Calculated properties

Ra2CoNbO6 [I4/mmm] / r2SCAN+U / largest local moment 2.93 μ_B / magnetisation μ0M 0.00 T / energy change from FM to the most stable non-FM ordering -21 meV per magnetic atom
FrMn2As2 [I4/mmm, No. 139] / DFT-r2SCAN / largest local moment 3.80 μ_B / magnetisation μ0M 0.00 T / absolute DOS spin polarization at EF 0.0 % / energy change from FM to the most stable non-FM ordering -169 meV per magnetic atom
Rb2Mo2OBr6 [I4/mmm, No. 139] / r2SCAN+U+rVV10 / largest local moment 1.34 μ_B / magnetisation μ0M 0.00 T
GdCoIn5 [P4/mmm, No. 123] / DFT-r2SCAN / largest local moment 7.18 μ_B / magnetisation μ0M 0.00 T / absolute DOS spin polarization at EF 0.0 % / energy change from FM to the most stable non-FM ordering -22 meV per magnetic atom
NaTi2O4 [P1, No. 1] / DFT-r2SCAN (remark: the magnetic order is undecided) / largest local moment 0.39 μ_B / magnetisation μ0M 0.14 T / energy change from FM to the most stable non-FM ordering 0.0 meV per magnetic atom
GdMg [P4/mmm, No. 123] / r2SCAN+rVV10 / largest local moment 7.52 μ_B / magnetisation μ0M 0.00 T / absolute DOS spin polarization at EF 0.0 % / energy change from FM to the most stable non-FM ordering -10 meV per magnetic atom [measured: GdMg (Pm-3m): net moment 2.5 μB/atom (roughly, the net moment of a canted state, at a low temperature, by magnetisation measurements)]
MnSiO2(OH)2 [P2_1, No. 4] / DFT-PBE / largest local moment 3.92 μ_B / magnetisation μ0M 0.00 T / energy change from FM to the most stable non-FM ordering -4 meV per magnetic atom
Co6OF11 [Amm2, No. 38] / r2SCAN+U / largest local moment 2.81 μ_B / magnetisation μ0M 0.06 T / energy change from FM to the most stable non-FM ordering -40 meV per magnetic atom